First-principles data

WC predicts that NbRhAl2 (space group P4/mmm, #123) (remark: doubtful) has an average band velocity magnitude at EF of 4.732 10⁵ m/s.
DFT (r2SCAN) predicts that SrLuAuS3 (space group Cmcm, #63) (remark: without LO-TO splitting) has a highest Γ-point phonon frequency of 317 cm-1.
DD-r2SCANH predicts that CuBiW2O8 (space group P1) (-0.5% biaxial strain in the (001) plane) has a calculated min. direct gap of 2.529 eV. Experiment gives unstrained CuBiW2O8 (P1) a smallest direct gap of 1.95 eV (powder, optical absorption).
RS-DDH predicts that Na2Li2CaP2 (space group R-3m) (-0.8% uniaxial strain along [1-100]) has a calculated min. direct gap of 2.179 eV.
N12-SX predicts that Mo3Se4TeS (space group Cm, #8) has a calculated VBM–CBM gap of 0.68 eV.
rVV10 predicts that krypton (space group P6_3/mmc, #194) (at 3 GPa) (remark: without LO-TO splitting) has a highest Γ-point phonon frequency of 113 cm-1.
DFT (PBEsol) predicts that Sr2BiCl (space group R-3m) has a θD^el of 157.2 K.
DFT (r2SCAN) predicts that Mg4PtAu3Ga2 (space group C2, #5) has a density of 9.211 g/cm³, a mean nearest-neighbour distance of 2.637 angstrom, a cell length a of 8.925 angstrom, a lattice constant b of 5.479 angstrom, a cell length c of 8.545 angstrom and a ∠(a, c) of the conventional cell of 118.1 °.
optB88-vdW gives Zr2S3Te (space group Pm) a density of states within about 0.2 eV of the Fermi energy of 0.121 states/eV per atom.
hybrid DFT (HSE06) gives ordered In0.2Ga0.8P (space group R3m, #160) (+1% uniaxial strain along [0001]) a calculated min. direct gap of 1.971 eV.
DFT (r2SCAN) predicts that Pb2AlNbO6 (space group Fm-3m, #225) has a directionally averaged hole effective mass (harmonic mean) of 0.454 m₀.
DFT (PBEsol) predicts that magnesium aluminate (space group Cmcm, #63) has a lowest optical-branch frequency at the BZ center (negative for an imaginary mode) of 112.1 cm-1, an average lattice thermal conductivity at 300 K of 14.75 W/mK and an average κL at 300 K (isotopically pure) of 14.91 W/mK. When MgAl2O4 (spinel, Fd-3m) is measured, the thermal conductivity is 15.1 W/(m K) (ceramic).
GW (G₀W₀@r2SCAN) predicts that Cd5S4Te (space group P3m1) (on the lattice of Hg5S4Te) has a calculated VBM–CBM gap of 0.58 eV. Experiment gives CdS0.8Te0.2 (alloy) an optical gap of 2.0 eV (film, direct allowed transition, Tauc plot).
r2SCAN+D3(BJ) predicts that CdI2-type silicon disulfide (+0.75% uniaxial strain along [11-20]) (remark: without LO-TO splitting) has a highest Γ-point phonon frequency of 575 cm-1. When unstrained SiS2 (bulk chain structure of edge-sharing tetrahedra, Ibam) is measured, the highest zone-centre phonon is 630 cm⁻¹ (Raman).
GAM predicts that BiAsO4 (space group Pbcn) has a relative permittivity εr (electronic contribution, averaged over directions) of 4.951 and a direction-averaged n(0) of 2.225. In experiments on BiAsO4 (tetrarooseveltite, scheelite type, I41/a), the refractive index is 2.2 (at 589 nm, mean index).
hybrid DFT (HSE06) gives CaPtAl (space group P-62m) an atomic volume of 19.8 Å³ per atom. When CaPtAl (Pnma) is measured, the volume is 19.82 Å³/atom (293 K, diffraction).
DFT (PBEsol) gives RbInF2Cl2 (space group P4/mmm, #123) a transverse sound velocity vt of the polycrystalline aggregate of 2.281 km/s and a θD^el of 262.9 K.
SevenNet-l3i5 (machine-learned potential) gives Ga2Hf2O7 (space group C2/m, #12) a lowest optical-branch frequency at the BZ center (negative for an imaginary mode) of -74.05 cm-1.
hybrid DFT (HSE06) predicts that Ta2NbWRu2 (space group Cmmm, #65) (at 15 GPa) has a calculated VBM–CBM gap of 0.00 eV.
r2SCAN+D3(BJ) predicts that Hf4VS6Se4 (space group P3m1) (on the lattice of Hf4ZrS6Se4) has a density of states within about 0.4 eV of the Fermi energy of 0.184 states/eV per atom, a DOS spin polarization near EF of 71.79 % and a max. atomic spin moment ms of 1.458 μB.
PET-MAD-S 1.6 (machine-learned potential) gives MgZrIn6 (space group P4/mmm, #123) an atomic volume of 22.9 Å³ per atom.
evGW@r2SCAN predicts that Cs2RuO2Cl4 (space group I4/mmm, #139) has a calculated min. direct gap of 5.231 eV.
DFT (r2SCAN) predicts that Ba3Lu4O9 (space group R3, #146) (-1.2% biaxial strain in the (10-10) plane) has a static dielectric constant κ of 23.8.
DFT (LDA) predicts that RhIn (space group R-3m, #166) has an atomic volume of 15.7 Å³ per atom. In experiments on RhIn (Pm-3m), the volume is 16.32 Å³/atom (diffraction).